- silicon carbide (SiC) in P6_3/mmc: HSE06@PBE theoretical minimum direct band gap 2.304 eV [expt.: SiC (3C, F-43m): smallest direct gap = 6.0 eV (298 K)]
- Hf4Nb in P-3m1: LDA lattice parameter a 3.137 Å, lattice parameter c 23.80 Å, density 13.21 g cm⁻³, average nearest-neighbour interatomic distance 2.950 Å, d_min(Nb–first shell) 2.677 Å, longest Nb bond length in the first coordination shell 3.137 Å
- HfTi3AlN3 in P-3m1, -1% uniaxial strain along [0001]: CHGNet 0.3.0 (machine-learned potential) volume 12.0 Å³ per atom
- Ba4FeNiO8 in Pc, +2.25% biaxial strain in the (001) plane: r2SCAN+rVV10 largest local spin magnetic moment μ_spin 2.819 μB
- K2CaZnF6 in P4/mmm: PBEsol lattice parameter a 4.285 Å, lattice parameter c 8.356 Å, density 3.221 g cm⁻³, average nearest-neighbour interatomic distance 2.227 Å
- Ag2PdO2 in Immm, at 8 GPa: HSEsol theoretical electronic band gap 1.18 eV
- ordered Ga0.5Al0.5Ni in Fm-3m: LDA D(E) averaged from about 0.2 eV below to about 0.2 eV above E_F 0.414 states/eV per atom, Fermi velocity averaged over the Fermi surface 7.338 10⁵ m/s
- HYO2 in Pnma: PBEsol (remark: without LO-TO splitting) top zone-centre optical mode 2815 1/cm
- manganese metasilicate (MnSiO3) in R-3, on the lattice of MnGeO3: PBEsol theoretical minimum direct band gap 2.335 eV
- AgAuCl2 in R-3m: PET-MAD-S 1.6 (machine-learned potential) volume 21.2 Å³ per atom
- ordered Co2Ge0.5Si0.5 in Pmc2_1: SevenNet-l3i5 (machine-learned potential) volume 11.1 Å³ per atom
- Li4TiCO6 in C2: MACE-MPA-0 (machine-learned potential) volume 10.4 Å³ per atom
- ScGa2AlO6 in Cm: PBE lowest zone-center optical phonon frequency (negative if imaginary) 93.10 1/cm
- ordered W0.5Mo0.5Te2 in P-3m1: HSE06@PBE theoretical electronic band gap 1.14 eV
- NaCl-type lithium bromide, +3.6% shear strain between [001] and [110]: r²SCAN theoretical minimum direct band gap 5.753 eV [expt.: unstrained LiBr (Fm-3m): band gap = 7.6 eV]
- layered Li2MnO3 in C2/m, +1.5% biaxial strain in the (001) plane: LDA m_h* (harmonic average over directions) 3.147 mₑ, largest local spin magnetic moment μ_spin 2.531 μB, energy difference ΔE with respect to the unstrained lattice 3.229 meV per atom, mean in-plane stress (negative in compression) 4.869 GPa [expt.: unstrained Li2MnO3 (C2/m): ordered moment = 2.345 μB (for Mn, 6 K, neutron powder diffraction)]